Computed values

With GGA-PBEsol, we obtain for Zn6Te2SSe3 [C2, #5] a hole mass (harmonic mean over directions) of 0.227 m_e and an energy of mixing from Zn2SSe and Zn2TeSe in the P-4m2 structure of 4.958 meV/atom. Calculations on Li3InCo2O6 [C2/m] with LDA (remark: doubtful) yield a hole mass (harmonic mean over directions) of 4.355 m_e. With r²SCAN, we obtain for YAl4GaN6 [C2, #5] a hole mass (harmonic mean over directions) of 0.582 m_e. Calculations on BiSbSe2Te [Cm] with mBJ yield a hole mass (harmonic mean over directions) of 0.153 m_e. Calculations on YIn2Ga9N12 [P1] with r²SCAN (remark: doubtful) yield a hole mass (harmonic mean over directions) of 0.617 m_e. Calculations on BaSrHf2O6 [Imm2] with GGA-PBE (remark: doubtful) yield a hole mass (harmonic mean over directions) of 2.172 m_e. Calculations on a 2D sheet of α-GeSe (2 layers) with LDA (remark: doubtful) yield a hole mass (harmonic mean over directions) of 0.154 m_e. With GGA-PBEsol, we obtain for BaSrTi2O6 [P4/mmm, #123] (remark: doubtful) a hole mass (harmonic mean over directions) of 1.108 m_e. With r2SCAN+rVV10, we obtain for LiBiO3 [R-3, #148] (remark: doubtful) a hole mass (harmonic mean over directions) of 2.577 m_e. Calculations on Cd4Ca4AsP3Cl4 [P-6m2, #187] with GGA-PBE (remark: doubtful: the gap is so narrow that the bands may be inverted) yield a hole mass (harmonic mean over directions) of 0.060 m_e. With GGA-PBE, we obtain for Sc5AlN6 [P31m, #157] a hole mass (harmonic mean over directions) of 0.382 m_e, a shear modulus (Hill average) of 68.74 GPa, a Young's modulus (Hill average) of 180.4 GPa, a highest zone-centre vibration of the computed cell of 647.4 cm⁻¹, a Poisson's ratio (Hill average) of 0.312 and a longitudinal speed of sound in a polycrystal of 8.401 km/s. With PBE+D3(BJ), we obtain for PbGeSi4N8 [Pm, #6] (remark: doubtful) a hole mass (harmonic mean over directions) of 2.097 m_e. With GGA-PBE, we obtain for NaInS2 [R-3m, #166] (remark: doubtful) a hole mass (harmonic mean over directions) of 0.772 m_e. As measured, GeS (Pnma) has a hole mass of 2.44 m_e (orthorhombic layered, along c, 77 K, ARPES). With rev-vdW-DF2, we obtain for orthorhombic GeS [Pnma] a hole mass (harmonic mean over directions) of 0.435 m_e. With rev-vdW-DF2, we obtain for GeSb2Se4 [R3m] (remark: doubtful: the gap is so narrow that the bands may be inverted) a hole mass (harmonic mean over directions) of 0.145 m_e. In experiments on ZnTe (F-43m), the hole mass is 0.6 m_e (zinc blende, single value). Calculations on cubic ZnTe with GGA-PBE yield a hole mass (harmonic mean over directions) of 0.177 m_e. Calculations on a 2D sheet of InGaSe2 [P3m1, #156] (4 layers) with LDA yield a hole mass (harmonic mean over directions) of 1.383 m_e. With GGA-PBEsol, we obtain for Nb3SbO10 [Cm, #8] (remark: doubtful) a hole mass (harmonic mean over directions) of 1.556 m_e. Calculations on Ga2Al2SbAs3 [Fmm2, #42] with GGA-PBE yield a hole mass (harmonic mean over directions) of 0.112 m_e, a shear modulus (Hill average) of 36.74 GPa, a Young's modulus (Hill average) of 91.26 GPa, a highest zone-centre vibration of the computed cell of 346.3 cm⁻¹ and an energy of mixing from GaAlAs2 and GaAlSb2 in the P-4m2 structure of 17.98 meV/atom. Calculations on a 2D sheet of HfPtS2Se2 [Pm, #6] (1 layer) with r2SCAN+D3(BJ) yield a hole mass (harmonic mean over directions) of 0.351 m_e. With r²SCAN, we obtain for SnPbAl4O8 [Pm] (remark: doubtful) a hole mass (harmonic mean over directions) of 2.647 m_e. With GGA-PBEsol, we obtain for Ga3AlAs3Sb [Cm, #8] a hole mass (harmonic mean over directions) of 0.082 m_e, a shear modulus (Hill average) of 37.84 GPa, a Young's modulus (Hill average) of 95.26 GPa, a Poisson's ratio (Hill average) of 0.259 and a Vickers hardness (empirical estimate) of 5.714 GPa. With GGA-PBEsol, we obtain for HgMgS2 [P3m1] a hole mass (harmonic mean over directions) of 0.301 m_e. Calculations on Cd3F2Br3Cl [Fmm2, #42] with GGA-PBE (remark: doubtful) yield a hole mass (harmonic mean over directions) of 1.657 m_e. Calculations on Sr4TeSe3 [Pm-3m] with GGA-PBEsol yield a hole mass (harmonic mean over directions) of 0.365 m_e, a shear modulus (Hill average) of 26.78 GPa, a Young's modulus (Hill average) of 66.32 GPa, a highest zone-centre vibration of the computed cell of 168.7 cm⁻¹, an energy of mixing from SrTe and SrSe in the Fm-3m structure of 32.02 meV/atom and a Poisson's ratio (Hill average) of 0.238. With GGA-PBEsol, we obtain for Rb2B2SeS5 [P21, #4] a hole mass (harmonic mean over directions) of 1.277 m_e and an energy of mixing from RbBSe3 and RbBS3 in the P21/c structure of -6.189 meV/atom. Calculations on MgCd2Zn3O6 [C2, #5] with AM05 yield a hole mass (harmonic mean over directions) of 0.410 m_e. With LDA, we obtain for ThS3 [P21/m] (remark: doubtful) a hole mass (harmonic mean over directions) of 1.182 m_e. With PBE+D3(BJ), we obtain for a 2D sheet of ZrAsBr [P3m1, #156] (2 layers) (remark: doubtful) a hole mass (harmonic mean over directions) of 0.883 m_e. Calculations on SnGe2Si5 [Cm, #8] with GGA-PBE (remark: doubtful: the gap is so narrow that the bands may be inverted) yield a hole mass (harmonic mean over directions) of 0.140 m_e. Calculations on Hf3Si3N8 [Imm2, #44] with GGA-PBEsol (remark: doubtful) yield a hole mass (harmonic mean over directions) of 2.055 m_e. With r2SCAN+D3(BJ), we obtain for K3NaTeSeO6 [P3, #143] a hole mass (harmonic mean over directions) of 2.002 m_e and an energy of mixing from K3NaTe2O6 and K3NaSe2O6 in the P-3 structure of 2.027 meV/atom.